## rutile WO2
LDA results
E_f: -2.3 eV atom⁻¹
expt.: WO2 (P21/c): formation enthalpy -134 kcal/mol

## MoRu3 (space group P-6m2, hexagonal), +3% strain along the [11-20] axis, no transverse cell relaxation
GGA-PBE results
mean NN distance: 2.689 Å
shortest Mo nearest-neighbour distance: 2.746 Å
maximum first-shell Mo–neighbour separation r_max: 2.825 Å

## α-MnTe, -3% biaxial strain parallel to (0001)
SCAN results
highest spin moment of any atom: 4.176 μB
expt.: unstrained MnTe (NiAs type, P63/mmc): ordered moment 5 μB (for Mn)

## GaB3N2P2 (space group Pmm2, orthorhombic)
PBE+D3(BJ) results
remark: without LO-TO splitting
maximum zone-center phonon frequency (no LO-TO splitting): 1436 cm-1

## Fe3Pd (space group C2/m, monoclinic)
EAM (force field) results
bulk modulus B0: 143 GPa

## CuPt-ordered InGaP2 (space group R3m), +1% biaxial strain in the (0001) plane
GFN1-xTB (tight binding) results
strain energy per atom: 2.054 meV/atom
mean biaxial stress (tension positive): 1.328 GPa

## MgTiO3 (space group P4mm, tetragonal), pressurized to 5 GPa
r²SCAN results
atomic volume: 12 Å³ per atom
expt.: MgTiO3 (R-3) at ambient pressure: volume 10.26 Å³/atom (diffraction)

## ScInN2 (space group Cm, monoclinic)
GGA-PBE results
calculated minimum vertical band gap: 1.472 eV